With LDA, we obtain for tetragonal HfO2 (2.5 GPa) a computed minimum direct energy gap of 4.637 eV. In the lab, HfO2 (monoclinic, P21/c) at ambient pressure shows a smallest direct gap of 5.61 eV (powder, 300 K, diffuse reflectance).

With r2SCAN-L, we obtain for Ga4BAs5 (No. 160) (-0.5% strain applied along the [11-20] axis) (remark: doubtful: the gap is so narrow that the bands may be crossed or inverted) a computed minimum direct energy gap of 0.112 eV.

With TASK, we obtain for Sr2GeO4 (No. 40) ((010)-plane biaxial strain: -3%, cell clamped out of plane) a computed minimum direct energy gap of 5.585 eV.

Calculations on Ag2GeS3 (No. 36) with HSE yield a computed minimum direct energy gap of 1.688 eV. Experimentally, Ag2GeS3 (Cmc21) has a smallest direct gap of 2.13 eV (powder, UV-vis diffuse reflectance).

With WC, we obtain for AlP (No. 136) a computed minimum direct energy gap of 1.763 eV. When AlP (phase not stated) is measured, the smallest direct gap is 3.62 eV (77 K).

Calculations on 4H-SnS2 with HSE06+D3(BJ) yield a computed minimum direct energy gap of 2.412 eV. When SnS2 (P-3m1) is measured, the smallest direct gap is 2.88 eV (optical measurement).

Calculations on CdGa4As4S (R3m) with SCAN0 yield a computed minimum direct energy gap of 2.043 eV.

With HSE, we obtain for AlGaIn2P4 (No. 8) a computed minimum direct energy gap of 1.935 eV.